With vdW-DF2, we obtain for AlTa₄ in Fmmm, #69 an electronic DOS in a window of about ±0.2 eV centered on the Fermi energy of 1.119 states/eV per atom.

With hybrid DFT (HSE06), we obtain for Pt₆Rh₂Mn in C2/m, #12 (constrained to the MnRh₂Ni₆ lattice) an electronic DOS in a window of about ±0.2 eV centered on the Fermi energy of 0.566 states/eV per atom, a spin polarization around the Fermi energy of 23.58 % and a maximum site-projected spin moment of 3.771 Bohr magnetons.

Calculations on TiGe in Cmmm with MS2 yield an electronic DOS in a window of about ±0.2 eV centered on the Fermi energy of 0.473 states/eV per atom and an average Fermi velocity of 4.063 10⁵ m/s.

Calculations on Ag₃NiBa₂Si₂ in P3m1, #156 (under 6 GPa pressure) with HSEsol+SOC yield an electronic DOS in a window of about ±0.2 eV centered on the Fermi energy of 0.305 states/eV per atom.

Calculations on CaSn2Bi2 in R-3m (-1% biaxial strain in the (10-10) plane) with DFT-LDA yield an electronic DOS in a window of about ±0.2 eV centered on the Fermi energy of 0.089 states/eV per atom, an energy relative to the unstrained structure of 1.341 meV per atom and an average of the two in-plane principal stresses (tension taken as positive) of -0.730 GPa.

With DFT (PBEsol), we obtain for VTa₃C₄ in Pm3̄m, #221 an electronic DOS in a window of about ±0.2 eV centered on the Fermi energy of 0.437 states/eV per atom.

With DFT (r2SCAN), we obtain for Al₃Pd₅ in Cmmm, #65 an electronic DOS in a window of about ±0.2 eV centered on the Fermi energy of 0.333 states/eV per atom.

With DFT (PBEsol), we obtain for AuRuBa₂ in R3m, #160 an electronic DOS in a window of about ±0.2 eV centered on the Fermi energy of 0.812 states/eV per atom.

With DFT (r2SCAN), we obtain for Sn₂Zn₂SrBa in P3̄m1, #164 ((0001) plane strained biaxially by -2.4%, remaining dimensions unchanged) an electronic DOS in a window of about ±0.2 eV centered on the Fermi energy of 0.232 states/eV per atom, an energy relative to the unstrained structure of 14.53 meV per atom and an average of the two in-plane principal stresses (tension taken as positive) of -3.273 GPa.

Calculations on Mo2TiSe6 in P-31m (on the lattice of Zr2TiSe6) with rev-vdW-DF2 yield an electronic DOS in a window of about ±0.2 eV centered on the Fermi energy of 0.820 states/eV per atom and a maximum site-projected spin moment of 0.000 Bohr magnetons.

Calculations on Bi₂SnTi₆ in P6̄2m, #189 with mBEEF (remark: doubtful: the average over energy may be far from the value at the Fermi level itself, and can even change the other way) yield an electronic DOS in a window of about ±0.2 eV centered on the Fermi energy of 0.798 states/eV per atom.

Calculations on CuPt₅ in Amm2, #38 with DFT (r2SCAN) yield an electronic DOS in a window of about ±0.2 eV centered on the Fermi energy of 1.473 states/eV per atom and an energy difference ΔE with respect to the Cmmm phase of 87.99 meV per atom.

Calculations on ScLaP₂ in R3̄m, #166 with rMS-RPBEl yield an electronic DOS in a window of about ±0.2 eV centered on the Fermi energy of 0.098 states/eV per atom.

Calculations on Na₂LiF₆ in P321, #150 with TPSS yield an electronic DOS in a window of about ±0.2 eV centered on the Fermi energy of 1.723 states/eV per atom.

With HSEsol, we obtain for Co₂Fe₇ in P3̄m1, #164 (+1.5% equibiaxial strain in (0001)) an electronic DOS in a window of about ±0.2 eV centered on the Fermi energy of 0.261 states/eV per atom, a spin polarization around the Fermi energy of -36.43 % and a maximum site-projected spin moment of 2.932 Bohr magnetons.

With DFT (r2SCAN), we obtain for Cu₄Ru₃Ta₃ in P3m1, #156 an electronic DOS in a window of about ±0.2 eV centered on the Fermi energy of 0.896 states/eV per atom.

Calculations on W₈Cu in I4/mmm, #139 with SG4 yield an electronic DOS in a window of about ±0.2 eV centered on the Fermi energy of 0.764 states/eV per atom.

Calculations on PdZr₃ in Pm3̄n, #223 with DFT (PBEsol) yield an electronic DOS in a window of about ±0.2 eV centered on the Fermi energy of 1.227 states/eV per atom, a polycrystalline shear modulus in the Voigt-Reuss-Hill approximation of 29.32 GPa, a Young's modulus (Voigt–Reuss–Hill average) of 81.61 GPa, a second-order elastic constant C11 of 207.1 GPa, a second-order elastic constant C12 of 84.41 GPa and a second-order elastic constant C44 of 17.00 GPa.

In experiments on Pt3Cr (Pm-3m), the ordered moment is 2.88 μB (for Cr, polarized neutron diffraction). Calculations on L12 Pt₃Cr in Pm3̄m, #221 with WC yield an electronic DOS in a window of about ±0.2 eV centered on the Fermi energy of 1.180 states/eV per atom, an average Fermi velocity of 3.272 10⁵ m/s, a spin polarization around the Fermi energy of 56.29 % and a maximum site-projected spin moment of 2.661 Bohr magnetons.

With r²SCAN+rVV10, we obtain for NbHfSe₂Te₂ in C2/m, #12 (-0.5% equibiaxial strain in (100)) an electronic DOS in a window of about ±0.2 eV centered on the Fermi energy of 0.461 states/eV per atom, an energy relative to the unstrained structure of 0.548 meV per atom and an average of the two in-plane principal stresses (tension taken as positive) of -0.590 GPa.

With DFT (PBEsol), we obtain for orthorhombic CrB (shear strain of +3% between the [001] and [010] directions) an electronic DOS in a window of about ±0.2 eV centered on the Fermi energy of 0.666 states/eV per atom, an average Fermi velocity of 3.410 10⁵ m/s, an energy relative to the unstrained structure of 5.543 meV per atom and a σ_shear of 7.211 GPa.

Calculations on ZnSr₂BaSb₂O in I4mm, #107 with SCAN yield an electronic DOS in a window of about ±0.2 eV centered on the Fermi energy of 0.339 states/eV per atom.

With DFT (PBEsol), we obtain for ZnCu₂GeSTe₃ in Cm, #8 ((001) plane strained biaxially by +2.4%, remaining dimensions unchanged) an electronic DOS in a window of about ±0.2 eV centered on the Fermi energy of 0.095 states/eV per atom, an energy relative to the unstrained structure of 10.59 meV per atom and an average of the two in-plane principal stresses (tension taken as positive) of 2.843 GPa.

Calculations on Mg3Y4Sn in R-3m (-0.8% uniaxial strain along [11-20]) with DFT (r2SCAN) yield an electronic DOS in a window of about ±0.2 eV centered on the Fermi energy of 0.679 states/eV per atom, an energy relative to the unstrained structure of 0.341 meV per atom and an axial stress under uniaxial loading (tensile positive) of -0.558 GPa.

Calculations on MgY3Ga2 in P4/mmm with DFT (PBEsol) yield an electronic DOS in a window of about ±0.2 eV centered on the Fermi energy of 0.639 states/eV per atom, a polycrystalline shear modulus in the Voigt-Reuss-Hill approximation of 33.57 GPa, a Young's modulus (Voigt–Reuss–Hill average) of 84.99 GPa, a second-order elastic constant C11 of 87.39 GPa, a second-order elastic constant C12 of 46.41 GPa and a second-order elastic constant C13 of 50.27 GPa.

With AM05, we obtain for C2Si3 in Imma (remark: doubtful) an electronic DOS in a window of about ±0.2 eV centered on the Fermi energy of 0.165 states/eV per atom.

With DFT (r2SCAN), we obtain for TiCrMo₂N₄ in P3̄m1, #164 an electronic DOS in a window of about ±0.2 eV centered on the Fermi energy of 0.431 states/eV per atom, a polycrystalline shear modulus in the Voigt-Reuss-Hill approximation of 220.0 GPa, a Young's modulus (Voigt–Reuss–Hill average) of 544.0 GPa, a second-order elastic constant C11 of 597.5 GPa, a second-order elastic constant C12 of 195.5 GPa and a second-order elastic constant C13 of 192.1 GPa.

With hybrid DFT (HSE06), we obtain for RhPdBi in P4/nmm an electronic DOS in a window of about ±0.2 eV centered on the Fermi energy of 0.162 states/eV per atom.

Calculations on Ni₃PdPt in Imm2, #44 with hybrid DFT (HSE06) yield an electronic DOS in a window of about ±0.2 eV centered on the Fermi energy of 0.308 states/eV per atom, a spin polarization around the Fermi energy of -24.62 % and a maximum site-projected spin moment of 1.134 Bohr magnetons.

Calculations on CuNb₂Hf in P4/mmm, #123 with hybrid DFT (HSE06) yield an electronic DOS in a window of about ±0.2 eV centered on the Fermi energy of 0.550 states/eV per atom.

With DFT (PBEsol), we obtain for Zn₄Ru₂Y₃ in C2/m, #12 ((001) plane strained biaxially by +3%, remaining dimensions unchanged) an electronic DOS in a window of about ±0.2 eV centered on the Fermi energy of 0.585 states/eV per atom, an energy relative to the unstrained structure of 20.99 meV per atom and an average of the two in-plane principal stresses (tension taken as positive) of 5.558 GPa.

Calculations on Fe2CrCSn in P4/mmm (-1% biaxial strain in the (001) plane) with r²SCAN+SOC yield an electronic DOS in a window of about ±0.2 eV centered on the Fermi energy of 0.652 states/eV per atom, a maximum site-projected spin moment of 1.714 Bohr magnetons and a maximum magnitude of the site-projected orbital moment of 0.028 Bohr magnetons.